First-principles data

- LiScSi2 in Pnma: r²SCAN total magnetic moment per atom 0.00 μ_B/atom
- ZnSnSb2 in I-42d, temperature: 300: r²SCAN largest eigenvalue of κ_lat (r2SCAN, phonon BTE, T = 300 K) 12.54 W m⁻¹ K⁻¹, r2SCAN-BTE orientationally averaged lattice thermal conductivity at room temperature in the isotopically pure limit 12.71 W m⁻¹ K⁻¹, four-phonon (4ph) share of scattering among the phonons responsible for heat transport at room temperature from the Peierls–Boltzmann equation in r2SCAN 14.0 %, mean free path above which phonons carry half of the heat at room temperature (Boltzmann transport, r²SCAN) 177.3 nm, κph,a (300 K, r2SCAN BTE) 12.54 W m⁻¹ K⁻¹, b-axis κl at room temperature obtained by solving the BTE with the r²SCAN functional 12.54 W m⁻¹ K⁻¹; vs measured: thermal conductivity 4.1 W/(m K) (polycrystal, 85% dense, 295 K, less the electrons' part, laser flash)
- Cu3Rh2 in R-3m: r²SCAN+rVV10 ΔEf 0.05 eV atom⁻¹
- Na2Pt(OH)6 in P-3: r²SCAN+rVV10 εs 5.9
- Ta8Fe in I4/mmm, (301) surface: r²SCAN surface energy per unit area 2.58 J/m^2
- Al3Fe4Si in I4/mmm: r²SCAN shear modulus μ 80 GPa, elastic modulus (E) 191 GPa
- NbAlO4 in P2/c: HSE06 (remark: without LO-TO splitting) highest optical phonon frequency at Γ 861 cm-1
- NbCl4 (10-1) in C2/m: r²SCAN+rVV10 surface energy per unit area 0.14 J/m^2